Calculated properties

When monoclinic GeSi4 (space group Cm) is calculated with PBE, the lattice constant a is 12.96 angstrom, the unit cell dimension b is 3.910 angstrom and the c-axis lattice parameter is 9.573 angstrom.
When rhombohedral SnSi3C4 (space group R3m) is calculated with PBE, the lattice constant a is 3.222 angstrom, the c-axis lattice parameter is 31.77 angstrom, the ρ is 4.379 g cm⁻³, the mean distance to the closest neighbouring atom is 1.913 angstrom and the closest atom–atom distance is 1.850 angstrom.
Experimentally, SiO2 (C2221) has a = 5.034, b = 8.755, c = 8.212 Å (diffraction, on the paper's own axes) and a density of 2.26 g/cm³ (α-tridymite, natural mineral). We ran PBE on orthorhombic tridymite (silica) (space group C222_1) and found that its lattice constant a is 5.046 angstrom, its unit cell dimension b is 8.923 angstrom, its c-axis lattice parameter is 8.381 angstrom, its ρ is 2.115 g cm⁻³, its mean distance to the closest neighbouring atom is 1.620 angstrom and its closest atom–atom distance is 1.616 angstrom.
We ran PBEsol on B substituting for C (next to 4 Ta and 2 Zr) in ZrTa3C4 (space group Pm-3m) (1 in 16) and found that its lattice constant a is 4.497 angstrom, its average bond length at the dopant site (6 nearest neighbors) is 2.263 angstrom and its relative variation of the volume per atom is 0.512 %.
Experimentally, KAuCl4 (monoclinic, P21/c) has a density of 3.75 g/cm³. When tetragonal KAuCl4 (potassium tetrachloroaurate) (space group I4/mcm) is calculated with LDA, the lattice constant a is 7.082 angstrom, the c-axis lattice parameter is 12.35 angstrom, the ρ is 4.052 g cm⁻³, the mean distance to the closest neighbouring atom is 2.417 angstrom and the closest atom–atom distance is 2.292 angstrom.
We ran PBEsol on tetragonal Co2ZrSi2 (space group I4/mmm) and found that its lattice constant a is 3.702 angstrom, its c-axis lattice parameter is 9.587 angstrom, its ρ is 6.704 g cm⁻³, its mean distance to the closest neighbouring atom is 2.349 angstrom and its closest atom–atom distance is 2.220 angstrom.
When phosphorus at the carbon position (P_C) in rhombohedral Ti3AlC (space group R-3m) (1 in 7) is calculated with r²SCAN, the lattice constant a is 5.959 angstrom, the c-axis lattice parameter is 7.301 angstrom, the average bond length at the dopant site (6 nearest neighbors) is 2.265 angstrom and the relative variation of the volume per atom is 3.444 %.
We ran PBEsol on substitutional indium (In_Si) in silicon-II (6.25% In) and found that its lattice constant a is 4.828 angstrom, its c-axis lattice parameter is 2.710 angstrom, its average bond length at the dopant site (6 nearest neighbors) is 2.745 angstrom and its relative variation of the volume per atom is 5.063 %.